Calculated properties

BiF5 (space group I4/m)
functional: HSE06
theoretical E_g (direct): 4.44 eV

Rb4HgAs2 (space group R-3m, #166)
functional: HSE06
theoretical E_g (direct): 1.32 eV

BeNH (space group P4/nmm)
functional: HSE06
theoretical E_g (direct): 4.64 eV

K3SiF7 (space group P4/mbm, #127)
functional: HSE06
theoretical E_g (direct): 8.58 eV

Bi2MoO6 (space group Aea2, #41)
functional: HSE06
theoretical E_g (direct): 3.21 eV

Sr3SiO (space group R-3c, #167)
functional: HSE06
theoretical E_g (direct): 0.63 eV
density: 4.00 g cm⁻³
E_hull (compound itself excluded from the hull): -12 meV per atom
expt.: Sr3SiO (Pnma): band gap = 0.84 eV (powder, diffuse reflectance)

Mg2ZnAs2 (space group P3m1)
functional: HSE06
theoretical E_g (direct): 1.33 eV
density: 4.34 g cm⁻³
E_hull (compound itself excluded from the hull): 6 meV per atom

LiAs3O4Cl2 (space group Pc, #7)
functional: HSE06
theoretical E_g (direct): 3.79 eV

RbSCN (space group Cm, #8)
functional: HSE06
theoretical E_g (direct): 5.37 eV

Be3ZnPo4 (space group I-42m, #121)
functional: HSE06
theoretical E_g (direct): 1.85 eV

α-Bi2Ti4O11
functional: HSE06
theoretical E_g (direct): 3.97 eV
bandgap calculated with spin–orbit coupling (SOC): 3.65 eV
density: 6.26 g cm⁻³
E_hull (compound itself excluded from the hull): -3 meV per atom
expt.: optical gap = 3.24 eV (monoclinic, powder, UV-Vis diffuse reflectance), density = 6.1 g/cm³ (single crystal, pycnometric)

Li3CdZn2Sb3 (space group Imm2, #44)
functional: HSE06
theoretical E_g (direct): 1.31 eV

LiAlS2 (space group R-3m, #166)
functional: r2SCAN
theoretical E_g (direct): 3.59 eV

Li2ZrTeO6 (space group R3, #146)
functional: HSE06
theoretical E_g (direct): 5.21 eV

Zr2Se3S3 (space group Pm, #6)
functional: HSE06+D3
theoretical E_g (direct): 1.49 eV
density: 5.09 g cm⁻³
E_hull (compound itself excluded from the hull): 26 meV per atom

Cu2CdGeO4 (space group C222, #21)
functional: HSE06
theoretical E_g (direct): 1.83 eV
density: 4.85 g cm⁻³
E_hull (compound itself excluded from the hull): 52 meV per atom